Calculated properties

We ran r²SCAN+rVV10 on HfTi2NbSi8 in Amm2 (+4.5% biaxial strain in the (001) plane) and found that its theoretical band gap is 0.00 eV.
In the lab, In0.5Al0.5N (alloy, wurtzite, P63mc) shows an optical gap of 2.56 eV (film, sputtered on sapphire, degenerate n-type 10^20-10^21 cm-3, Burstein-Moss shifted). We ran PBE on ordered In0.5Al0.5N in No. 166 (lattice fixed to that of ScAlN2) and found that its theoretical band gap is 2.42 eV.
In experiments on unstrained C (diamond, Fd-3m), the hole mass is 1.1 m_e (300 K). We ran revPBE+D3(BJ) on lonsdaleite (C) (+1.6% equibiaxial strain in (0001)) and found that its hole mass (harmonic mean over directions) is 0.456 m_e, its energy relative to the unstrained cell is 11.43 meV/atom and its mean in-plane stress, positive in tension is 19.70 GPa.
We ran PBE on Sn3Al in No. 187 (remark: doubtful) and found that its density of states within about 0.2 eV of the Fermi level is 0.523 states/eV per atom and its mean Fermi velocity is 10.64 10⁵ m/s.
In the lab, ZnS (F-43m) shows a volume of 19.78 Å³/atom (diffraction). When zinc blende ZnS is calculated with PBEsol, the volume is 19.2 Å³/atom.
When YFe3 in No. 166 (-0.8% equibiaxial strain in (0001)) is calculated with SevenNet-l3i5 (machine-learned potential), the energy relative to the unstrained cell is 0.939 meV/atom and the mean in-plane stress, positive in tension is -1.220 GPa.
When ordered Ge0.5Si0.5O2 in No. 31 is calculated with rigid-ion Morse (force field), the lowest optical phonon at the zone centre (negative if imaginary) is 154.1 cm⁻¹.
When a freestanding sheet of SnIn2Te4 is calculated with PBE, the mean distance to the nearest neighbour is 3.002 Å, the height between the outermost atoms is 10.73 Å, the lattice constant a is 4.350 Å and the mean distance from the In site to its 6 nearest neighbours is 3.069 Å.